With r2SCAN, we obtain for rhombohedral InBAl3N5 in R3m, #160 (remark: without LO-TO splitting) a maximum zone-center phonon frequency (no LO-TO splitting) of 1121 cm-1.

Calculations on tetragonal TaRu3AlZn intermetallic in I4/mmm, #139 with r2SCAN+SOC (remark: doubtful) yield a TaRu3Al2–TaRu3Zn2 mixing energy (P4/mmm endmembers as reference) of 11.74 meV atom⁻¹.

Calculations on rhombohedral potassium thallium barium bromide (KTlBa2Br6) in R3, #146 with B3PW91 yield a calculated energy gap of 5.7 eV.

With LDA, we obtain for monoclinic hafnium niobium selenide (HfNbSe4) in P2/m, #10 (remark: doubtful: it includes the strain energy of another functional's geometry) an enthalpy of formation of -1.0 eV/atom.

Calculations on SrTiO3 in R-3 (+1.5% biaxial strain in the (10-10) plane) with r2SCAN yield an elastic strain energy of 3.833 meV atom⁻¹ and a mean biaxial stress (tension positive) of 3.044 GPa.

With PBEsol, we obtain for Sc2Ni3Rh3B4 in Cmmm (remark: doubtful: the cell and its end members may not have kept one structure) a ScRh3B2–ScNi3B2 mixing energy (P6/mmm endmembers as reference) of 13.32 meV atom⁻¹.

With r2SCAN, we obtain for tetragonal magnesium carbide (MgC2) in P42/mnm, #136 (+0.8% biaxial strain parallel to (110)) (remark: without LO-TO splitting) a maximum zone-center phonon frequency (no LO-TO splitting) of 1980 cm-1.

Calculations on tetragonal MgGe2S2Se in I4/mmm, #139 with PET-OMAD-S (machine-learned potential) (remark: without LO-TO splitting) yield a maximum zone-center phonon frequency (no LO-TO splitting) of 228 cm-1.

Experimentally, CuInS2 (I-42d) has a highest zone-centre phonon of 328 cm⁻¹ (infrared spectroscopy). Calculations on orthorhombic copper indium sulfide (CuInS2) in Pmn21, #31 with PBEsol (remark: without LO-TO splitting) yield a maximum zone-center phonon frequency (no LO-TO splitting) of 343 cm-1.

With MACE-MPA-0 (machine-learned potential), we obtain for orthorhombic indium gallium vanadium arsenide (InGaV2As4) in Amm2, #38 a Debye temperature derived from elastic moduli of 192.3 K.

With HSE06, we obtain for tetragonal lithium zinc scandium selenide (LiZn2ScSe4) in I-42m, #121 a calculated energy gap of 3.2 eV.

Calculations on trigonal potassium yttrium sulfide (KYS2) in P-3m1, #164 with PBEsol yield a median energy of optical transitions of 5.979 eV.